Computed values

HSE06 predicts that HgBi2Se4 (Cmc2_1) has a calculated E_g of 1.38 eV.
HSE06 gives OsLaNaH6 (F-43m) a calculated E_g of 3.72 eV.
an optimally tuned hybrid predicts that matteuccite (NaHSO4·H2O) has a calculated E_g of 10.47 eV.
HSE06 gives Ga6IrRe (Pmn2_1) a calculated E_g of 1.09 eV.
r2SCAN gives Na4Hg3Ga (R-3m) a calculated E_g of 0.00 eV.
HSE06 predicts that NbCaSr2N3 (P2_1/m) has a calculated E_g of 1.54 eV.
HSE06 gives Na2CaSb2 (P4/mbm) a calculated E_g of 0.20 eV.
r2SCAN predicts that TiMgBi2O6 (P2_1/c) has a calculated E_g of 2.55 eV.
HSE06 gives CaC2 (Immm) a calculated E_g of 3.78 eV.
HSE06 gives Na2SiSe3 (C2/m) a calculated E_g of 2.73 eV.
r2SCAN+U+rVV10 predicts that FeBa4O5 (Pmmm) has a calculated E_g of 0.75 eV.
HSE06 predicts that BeZnSi2O6 (C222) has a calculated E_g of 6.04 eV.
Experiment gives TeO3 (R-3c) a band gap of 3.1 eV (reanalysis of a published diffuse reflectance spectrum). DD-r2SCANH with spin-orbit coupling predicts that TeO3 (R-3c) has a calculated E_g of 3.74 eV.
HSE06 predicts that Mg2AsN3 (Cmc21) has a calculated E_g of 2.55 eV.
r2SCAN predicts that LiNaSe (Pnma) has a calculated E_g of 3.28 eV.
PBE gives OsDyB2 (Pnma) (remark: 4f levels left out) a calculated E_g of 0.00 eV.
HSE06 predicts that VLi2KS4 (I-42m) has a calculated E_g of 2.30 eV.
HSE06 gives Nb2Mn4O13 (C2/m) a calculated E_g of 1.47 eV.
r2SCAN gives K2Mo3Se3 (P-6m2) a calculated E_g of 0.00 eV.
DD-RSH-CAM gives Li4Al3H12(BH4) (I-4) a calculated E_g of 8.52 eV.
HSE06 predicts that Ba2AsI2 (C2/m) has a calculated E_g of 1.45 eV.
HSE06 predicts that PdCs2S2 (Immm) has a calculated E_g of 2.19 eV.
Measurements on ZrSiO4 (body-centred tetragonal, I41/amd) find a band gap of 6.5 eV (approximate experimental value). evGW0 predicts that reidite (ZrSiO4) (I41/a) has a calculated E_g of 7.02 eV.
r2SCAN gives GaCuSi2As4 (Pmn2_1) a calculated E_g of 0.26 eV.
Experiment gives In4Ba5Te4S7 (Imm2) a band gap of 2.13 eV (optical absorption edge). HSE06 predicts that In4Ba5Te4S7 (Imm2) has a calculated E_g of 2.05 eV.
r2SCAN+rVV10 gives Mn2CrF6 (P-1) a calculated E_g of 1.43 eV.
HSEsol gives GaBeBS4 (I222) a calculated E_g of 3.21 eV.
When WO3 (monoclinic, P21/c) is measured, the band gap is 2.8 eV. r2SCAN gives WO3 (Pnma) a calculated E_g of 1.70 eV.
HSE06 gives CuPbO2 (Imma) a calculated E_g of 1.95 eV.
r2SCAN+U predicts that NaLiV2O4 (C2/m) has a calculated E_g of 1.05 eV.
PBE gives Na2LaSbO (P4/mmm) a calculated E_g of 0.00 eV.
HSE06 predicts that Mg7Y2S10 (C2/m) has a calculated E_g of 3.35 eV.